First-principles data

PET-MAD-S 1.6 (machine-learned potential) predicts that monoclinic Pb$_{5}$Ge$_{4}$Si$_{7}$ (No. 6) has a bulk modulus of 55 GPa.

r²SCAN gives TaWNiAl5 (Pmm2) a bulk modulus of 160 GPa.

HSE06 gives tetragonal Ba$_{5}$As$_{2}$OTe (No. 123) (in the unit cell of Ba$_{5}$Sb$_{2}$OTe) a bulk modulus of 27 GPa.

PET-OMat-S (machine-learned potential) gives tetragonal Hf$_{2}$Mn (No. 139) a bulk modulus of 116 GPa.

PET-OMAD-S (machine-learned potential) predicts that hexagonal Hf$_{3}$TaAl$_{2}$C$_{2}$ (No. 187) has a bulk modulus of 139 GPa.

MACE-MPA-0 (machine-learned potential) gives orthorhombic Ta$_{3}$W$_{3}$Mo$_{2}$ (No. 35) a bulk modulus of 294 GPa.

PET-OMat-S (machine-learned potential) predicts that Co4Fe5Ni (P2/m) has a bulk modulus of 174 GPa.

rigid-ion Morse (force field) predicts that ilmenite-type MgSnO$_{3}$ has a bulk modulus of 150 GPa.

PET-OMat-S (machine-learned potential) gives monoclinic Co$_{2}$Cu$_{4}$Al$_{5}$In$_{3}$ (No. 5) a bulk modulus of 104 GPa.

PET-OMAD-S (machine-learned potential) gives hexagonal Nb$_{2}$SiC (No. 194) a bulk modulus of 198 GPa.

PBEsol predicts that tetragonal MnPtPd$_{2}$ (No. 123) has a bulk modulus of 201 GPa.

MACE-MPA-0 (machine-learned potential) predicts that rhombohedral Be$_{3}$Zn$_{4}$S$_{5}$Se$_{2}$ (No. 160) has a bulk modulus of 78 GPa.

MACE-MPA-0 (machine-learned potential) predicts that tetragonal La$_{4}$Tl$_{2}$O (No. 139) has a bulk modulus of 51 GPa.

MACE-MPA-0 (machine-learned potential) gives orthorhombic CrPt$_{5}$ (No. 65) a bulk modulus of 243 GPa.

PBEsol gives monoclinic ordered In$_{0.5}$Al$_{0.5}$S (No. 8) (in the unit cell of InAlSe$_{2}$) a bulk modulus of 8 GPa.

SevenNet-0 (machine-learned potential) predicts that orthorhombic ordered Sn$_{0.25}$Ge$_{0.125}$Si$_{0.625}$ (No. 35) has a bulk modulus of 62 GPa.

r²SCAN gives Cd4ZnSTe4 (R3m) a bulk modulus of 44 GPa.

r²SCAN predicts that orthorhombic MgZr$_{3}$Ir$_{2}$NiZn$_{2}$ (No. 38) has a bulk modulus of 142 GPa.

MACE-MPA-0 (machine-learned potential) predicts that hexagonal Mn$_{6}$AlGe (No. 187) (remark: not the ground state) has a bulk modulus of 99 GPa.

HSE06 gives tetragonal Nb$_{2}$Rh$_{2}$AlSb (No. 122) (in the unit cell of Nb$_{2}$Rh$_{2}$InSb) a bulk modulus of 146 GPa.

PET-MAD-S 1.6+D3(BJ) (machine-learned potential) gives monoclinic W$_{2}$TiS$_{5}$Te (No. 8) a bulk modulus of 42 GPa.

PBEsol gives orthorhombic Cu$_{2}$Al (No. 71) a bulk modulus of 144 GPa.

r²SCAN gives orthorhombic La$_{2}$GaTe (No. 63) a bulk modulus of 55 GPa.

SevenNet-0 (machine-learned potential) predicts that monoclinic Ca$_{2}$Au$_{2}$Ga$_{3}$Al (No. 8) has a bulk modulus of 64 GPa.

rVV10 predicts that trigonal TiPtS$_{2}$Se$_{2}$ (No. 164) has a bulk modulus of 44 GPa.

r²SCAN predicts that tetragonal NbIr$_{2}$Co (No. 123) has a bulk modulus of 308 GPa.

PBEsol predicts that orthorhombic Mn$_{3}$Al$_{2}$Ge (No. 65) has a bulk modulus of 154 GPa.

PBEsol gives monoclinic FePd$_{8}$Cu$_{2}$ (No. 12) a bulk modulus of 195 GPa.

PET-MAD-S 1.6 (machine-learned potential) predicts that monoclinic BiAs$_{3}$Te$_{6}$ (No. 11) has a bulk modulus of 13 GPa.

rev-vdW-DF2 predicts that rhombohedral CdTe (No. 166) has a bulk modulus of 22 GPa. Experimentally, CdTe (zincblende, F-43m) has a bulk modulus of 42 GPa (powder, high-pressure XRD).

r²SCAN gives YCuAlGa (Cmc21) a bulk modulus of 92 GPa.

BEEF-vdW gives rhombohedral SrCaNI (No. 166) a bulk modulus of 44 GPa.